Simulation summary

Formula & Space group & System & observed & Functional & Remark & Atomic volume [Å³/atom] \\
\hline
CuMgCaS3 & #174 & - & - & PBE & - & 21 \\
SnGeSSe3 & #156 & -1% uniaxial strain parallel to [1-100] & - & revPBE+D3(BJ) & doubtful: it relaxed to a cell whose proportions differ from the given one's by over 8% & 22 \\
ScLaB6C6 & #160 & - & - & MACE-MPA-0 (machine-learned potential) & - & 10 \\
In3PBi2 & #156 & - & - & PBE & - & 36 \\
AlGa2InSe6 & #146 & -2% uniaxial strain parallel to [0001] & - & optB88-vdW & - & 23 \\
PtTiHfSe6 & #156 & (0001) biaxial strain, ε = +4.5% & - & PBE+D3(BJ) & - & 23 \\
indium phosphide & - & (001) biaxial strain, ε = -1% & unstrained InP (F-43m): volume = 25.41 Å³/atom (diffraction) & GFN1-xTB (tight binding) & - & 26 \\
ZrCo6Ge3Si3 & P-6m2 & - & - & r2SCAN & - & 12 \\
Sn2CdPb3S6 & #65 & (100) biaxial strain, ε = +1.5% & - & MACE-MPA-0 (machine-learned potential) & - & 26 \\
CuO & P42/mmc & - & CuO (C2/c): volume = 10.13 Å³/atom (diffraction) & r2SCAN & - & 11 \\
CoCaSi2O6 pyroxene & - & nonmagnetic calculation & CoCaSi2O6 (C2/c): volume = 11.09 Å³/atom (diffraction) & r2SCAN & - & 11 \\
Sn2Ge5C & P3m1 & - & - & PBEsol & - & 23 \\
AlInCu & #38 & +1% uniaxial strain parallel to [100] & - & PBE & - & 18 \\
D019 SnV3 & - & - & volume = 15.99 Å³/atom (diffraction) & PBEsol & - & 15 \\
WSTe & #160 & - & - & r²SCAN+rVV10 & - & 21 \\
germanium disulfide & #137 & (001) biaxial strain, ε = -4.5% & unstrained GeS2 (I-42d): volume = 22.88 Å³/atom (diffraction) & PET-MAD-S 1.6+D3(BJ) (machine-learned potential) & - & 21 \\
AlScGa2O6 & #123 & - & - & PBEsol & - & 11 \\
Zn2ScSe3F & #187 & at 4 GPa & - & rev-vdW-DF2 & - & 17 \\
FeNaCs2F6 & #225 & - & volume = 16.68 Å³/atom (diffraction) & r2SCAN & doubtful: the cell isn't fully relaxed & 16 \\
KMoSO & R3m & - & - & PBEsol & - & 15 \\
Pb2SnSeTe2 & Imm2 & -1.6% biaxial strain in the (010) plane & - & CHGNet 0.3.0 (machine-learned potential) & - & 32 \\
Lu2La2N3F3 & #6 & (001) biaxial strain, ε = +2% & - & r2SCAN & - & 16 \\
HgPbSe2 & #166 & - & - & MACE-MPA-0 (machine-learned potential) & - & 27 \\
Al2PAs & #8 & +0.5% uniaxial strain parallel to [100] & - & PBEsol & - & 22 \\
Cd3MgF8 & #71 & - & - & PBE & - & 15 \\
Sb4N5 & I4/m & - & - & PBEsol & - & 15 \\
Ni3Cd3AlAs & Pmm2 & at 2.5 GPa & - & PET-OMat-S (machine-learned potential) & - & 16 \\
Zn6MgO7 & #8 & (001) biaxial strain, ε = +1.5% & - & rigid-ion Morse (force field) & - & 12 \\
LiCuPbN2 & P-4m2 & at 12 GPa & - & PBEsol & - & 12 \\
AlNi2As & #31 & (001) biaxial strain, ε = +0.8% & - & LDA & - & 13 \\
cobalt & #225 & - & volume = 11.13 Å³/atom (diffraction) & PBEsol & - & 10 \\
NaH6SeO6F & #146 & - & - & PBE & - & 9 \\